Simulation summary

With r²SCAN, we obtain for monoclinic AsNO (Cc) a lattice constant a of 7.248 Å, a b-axis lattice constant of 7.056 Å, a length of lattice vector c of 4.886 Å, a mass per unit volume of 3.895 g/cc, an average nearest-neighbor distance of 1.735 Å and an average distance from As to its 4 nearest neighbors of 1.744 Å. With HSE06, we obtain for rhombohedral Ga₂MgO₆Sn (R3) an electron effective mass m* of 0.27 m_0. Calculations on Ni2NbPO7 (Cm) with HSE06 (remark: not the ground state) yield a volume of 11.9 Å3/atom. With HISS, we obtain for orthorhombic AlGa₄In₂P₇ (Imm2) (uniaxial strain ∥ [100]: -2%) a calculated direct band gap of 2.330 eV. With PBEsol, we obtain for Rb2K2Sr3CaBi4 (Fmm2) a volume of 44.4 Å3/atom. Calculations on orthorhombic IrMnNiTa (Pmmm) (lattice parameters set to VMnIrNi values) with PBEsol yield a lowest optical phonon frequency at Γ (imaginary shown as negative) of 150.2 1/cm. With PET-OMat-S (machine-learned potential), we obtain for W (Pm-3n) (+1.5% biaxial strain in the (001) plane, other dimensions held) (remark: without LO-TO splitting) a highest optical phonon frequency at Γ of 224 1/cm. With HSE06, we obtain for orthorhombic Fe₂OTe₃Zn₂ (C222) (remark: doubtful: it relaxed to a cell whose proportions differ from the given one's by over 8%) a formation energy per atom of -0.52 eV per atom. With PBEsol, we obtain for orthorhombic magnesium metastannate (Cmcm) a volume of 10.9 Å3/atom. With HSE12, we obtain for trigonal S₂Te₂VW (P3m1) a calculated band gap of 0.00 eV. Calculations on monoclinic Ag₂Au₃ (C2/m) (-2.4% (001) biaxial strain) with PBEsol (remark: without LO-TO splitting) yield a highest optical phonon frequency at Γ of 172 1/cm. With PBEsol+SOC, we obtain for tetragonal InLa₂MgN (P4/mmm) a calculated band gap of 0.00 eV. Calculations on cubic LaNi₂ (Fd3̄m) (lattice parameters set to LaRh₂ values) with r²SCAN (remark: without LO-TO splitting) yield a highest optical phonon frequency at Γ of 121 1/cm. Experimentally, Au2LaSi2 (I4/mmm) has a volume of 19.15 Å³/atom (diffraction). With r²SCAN, we obtain for tetragonal Au₂LaSi₂ (I4/mmm) a volume of 19.6 Å3/atom. Calculations on SnSi6C (P-42m) (+2.4% biaxial strain in the (001) plane, other dimensions held) with BLYP yield an energy difference ΔE with respect to the unstrained lattice of 12.47 meV atom⁻¹ and a mean biaxial stress (tension positive) of 4.046 GPa. With r²SCAN, we obtain for SrCaSc2P2O2 (Pm) a calculated band gap of 1.84 eV. Calculations on monoclinic BrClPb₂Te (C2/m) with LDA yield a volume of 31.0 Å3/atom. Calculations on monoclinic AlInTe₃ (P2₁/m) (shear strain of +2.4% between the [010] and [001] directions) with DD-RSH-CAM yield a calculated band gap of 1.36 eV. Experimentally, unstrained SiO2 (P42/mnm) has an optical gap of 8.75 eV (single crystal, 290 K, optical absorption threshold). With B1WC, we obtain for stishovite (silicon dioxide) (-3% strain along [100], no Poisson relaxation) a calculated direct band gap of 7.806 eV. With PET-MAD-S 1.6 (machine-learned potential), we obtain for L12 titanium trialuminide (shear strain of +3% between the [110] and [001] directions) (remark: without LO-TO splitting) a highest optical phonon frequency at Γ of 373 1/cm. Calculations on LaRh2B2O (I4/mmm) with r2SCAN+SOC yield a calculated band gap of 0.00 eV. With PBEsol, we obtain for monoclinic ordered Si₀.₅Ge₀.₃₇₅Sn₀.₁₂₅ (Cm) (remark: without LO-TO splitting) a highest optical phonon frequency at Γ of 489 1/cm. With r²SCAN, we obtain for orthorhombic AgO₂Rb (Pmmm) (lattice parameters set to KAgO₂ values) a calculated band gap of 1.07 eV. Experimentally, AlNTi2 (MAX phase, P63/mmc) has a resistivity of 25 μΩ cm (300 K, residual resistivity ratio 8.5). With PBEsol, we obtain for rhombohedral AlNTi₂ (R3̄m) an electron-phonon resistivity at 300 K of 21.3 micro-ohm cm.